First-principles data

With SG4, we obtain for O3TeZn4 [No. 121] a volume of 15 Å³ per atom.

With DFT-LDA, we obtain for tetragonal F3KMn [No. 140] (remark: not the ground state) a volume of 14 Å³ per atom. Experiment gives F3KMn (Pm-3m) a volume of 14.68 Å³/atom (240 K, diffraction).

With MACE-MPA-0 (machine-learned potential), we obtain for KOS2V2 [No. 123] a volume of 19 Å³ per atom.

Calculations on NiSeTe [P213] with r2SCAN meta-GGA yield a volume of 19 Å³ per atom.

With SevenNet-l3i5 (machine-learned potential), we obtain for Co2Hf3Ni2Si5 [No. 25] (at a pressure of 8 GPa) a volume of 15 Å³ per atom.

With mBEEF, we obtain for anti-CdI2-type Ti2O [P-3m1] a volume of 12 Å³ per atom.

Calculations on Pt2S2Se4Ti [No. 164] (ε_biax = -1% in the (0001) plane) with GFN1-xTB (tight binding) (remark: doubtful: it relaxed to a cell whose proportions differ from the given one's by over 8%) yield a volume of 18 Å³ per atom.

Calculations on Cd6O8Ti [No. 225] (at a pressure of 4 GPa) with GGA-PBEsol yield a volume of 13 Å³ per atom.